First-principles data

| crystal | space group | case | observed | method | remark | result |
|---|---|---|---|---|---|---|
| AlPtBa2 | R3m, rhombohedral | - | - | HISS | - | density of states within about 0.2 eV of the Fermi energy 0.918 states/eV per atom; average band velocity magnitude at E_F 3.173 10⁵ m/s |
| HgB2GeO6 | R-3, rhombohedral | -0.75% isotropic strain within the (11-20) plane | - | GGA-PBEsol | - | mean atomic volume 10.0 Å3/atom |
| BiTlSeTe | P-6m2 | - | - | BEEF-vdW | - | lowest optical-branch frequency at the BZ center (negative for an imaginary mode) 24.65 cm^-1 |
| AlIn3O6 | R3, rhombohedral | P = 9 GPa | - | TPSS | - | calculated band gap 2.12 eV |
| Bi2Sr5OSe | P4/mmm, tetragonal | - | - | SevenNet-0 (machine-learned potential) | - | heat of formation -1.56 eV atom⁻¹ |
| In3Cu4Ni4Pd | P3m1, trigonal | P = 3 GPa | - | r²SCAN | - | density of states within about 0.4 eV of the Fermi energy 0.489 states/eV per atom |
| AlCdPTe | R3m, rhombohedral | - | - | MVS | doubtful | electron band mass 0.37 m_0 |
| C10H18Br2N4Te2Sn | P-1, triclinic | - | - | GAM | - | calculated direct band gap 2.714 eV |
| HgCdGe2P3As | P1, triclinic | - | - | MACE-MPA-0 (machine-learned potential) | - | mean atomic volume 23.8 Å3/atom |
| Sr2In2Bi | Cmmm | - | - | HSE | - | calculated band gap 0.00 eV |
| TlPd2Pt | P4/mmm, tetragonal | +1.6% isotropic strain within the (001) plane | - | PET-OMAD-S (machine-learned potential) | - | mean atomic volume 16.3 Å3/atom |
| Ba2SiGeTe6 | P-1 | P-1 order with 100% unlike pairs | - | r²SCAN | - | electron band mass 0.64 m_0 |
| MoIr2 | P6/mmm | on the lattice of MoNi2 | - | r²SCAN | doubtful | average band velocity magnitude at E_F 7.002 10⁵ m/s |
| Ta5W4Mo | P4/mmm | - | - | EAM (force field) | - | elastic stiffness constant C44 115.3 GPa; Voigt-Reuss-Hill Poisson ratio ν_VRH 0.316; longitudinal sound speed in the polycrystalline material 4.639 km/s; transverse wave speed c_T in a polycrystalline solid 2.407 km/s; Debye temperature from elastic constants 313.4 K |
| Ga2Zn3Se6 | R3, rhombohedral | -1% isotropic strain within the (10-10) plane | - | PET-MAD-S 1.6 (machine-learned potential) | - | elastic strain energy 1.461 meV/atom; direction-averaged in-plane stress σ_ip (positive for tension) -0.970 GPa |
| CuNiCo2 | P21/m, monoclinic | under uniaxial strain of +1.5% in the [100] direction | - | GGA-PBEsol | - | lattice parameter a 4.354 angstrom; lattice parameter b 2.441 angstrom; unit cell dimension c 8.142 angstrom; density 9.340 g cm⁻³; average distance from each atom to its closest neighbor 2.431 angstrom; shortest Co–neighbor distance in the first coordination shell 2.420 angstrom |
| K3TeF | Pm-3m | - | - | PBEsol+D3(BJ) | - | elastic stiffness constant C44 15.89 GPa; Voigt-Reuss-Hill Poisson ratio ν_VRH 0.225; longitudinal sound speed in the polycrystalline material 3.943 km/s; transverse wave speed c_T in a polycrystalline solid 2.350 km/s; Debye temperature from elastic constants 259.4 K |
| AlHg7 | Fm-3m, cubic | at the lattice parameters of Au7Al | - | mBEEF | - | calculated band gap 0.00 eV |
| GaFe | Pm-3m, cubic | - | GaFe (R-3m): volume = 13.33 Å³/atom (diffraction) | GAM | - | mean atomic volume 13.0 Å3/atom |
| Re3TaTi | Fmm2, orthorhombic | -2.4% isotropic strain within the (001) plane | - | GGA-PBEsol | - | mean atomic volume 14.8 Å3/atom |
| Tl2SnGeP4 | Fmm2, orthorhombic | - | - | LAK | - | calculated band gap 0.00 eV |
| Co4MnTi | F-43m, cubic | -1.5% isotropic strain within the (001) plane | - | GGA-PBEsol | - | elastic strain energy 5.003 meV/atom; direction-averaged in-plane stress σ_ip (positive for tension) -4.774 GPa |
| Al4PtNiCo10 | Imm2, orthorhombic | under uniaxial strain of -1.5% in the [100] direction | - | SOGGA | - | magnetic moment 0.81 μB/atom |
| Sn2Pb4S3Se3 | Cm, monoclinic | - | - | r²SCANh+SOC | - | calculated direct band gap 0.509 eV |
| NiHgC4N4S4 | I-4, tetragonal | - | - | r²SCAN | - | calculated band gap 0.89 eV |
| rosiaite-type NiSb2O6 | P-31m, trigonal | - | NiSb2O6 (P42/mnm): ordered moment = 1.6 μB (for Ni, 1.5 K, neutron powder diffraction) | GGA-PBEsol | - | elastic stiffness constant C44 59.15 GPa; largest local magnetic moment (spin contribution) 1.608 Bohr magnetons; Voigt-Reuss-Hill Poisson ratio ν_VRH 0.299; longitudinal sound speed in the polycrystalline material 6.065 km/s; transverse wave speed c_T in a polycrystalline solid 3.250 km/s; Debye temperature from elastic constants 481.3 K |
| ZnCu2Hf | P4/mmm, tetragonal | - | - | GGA-PBEsol | - | mean atomic volume 14.3 Å3/atom |
| Pd8Y3La3 | R3, rhombohedral | - | - | HSE | - | calculated band gap 0.00 eV |
| C9H5N | P-1, triclinic | - | - | SCC-DFTB+LJ (tight binding) | - | calculated direct band gap 3.725 eV |
| AgPO3 | R-3, rhombohedral | - | - | TASK | - | electron band mass 0.46 m_0 |
| NiO | R3m, rhombohedral | - | - | GGA-PBEsol | - | magnetic moment 0.84 μB/atom |
| Au3Ge | I4/mmm, tetragonal | - | - | PET-OMat-S (machine-learned potential) | without LO-TO splitting | highest Γ-point phonon frequency 121 cm^-1 |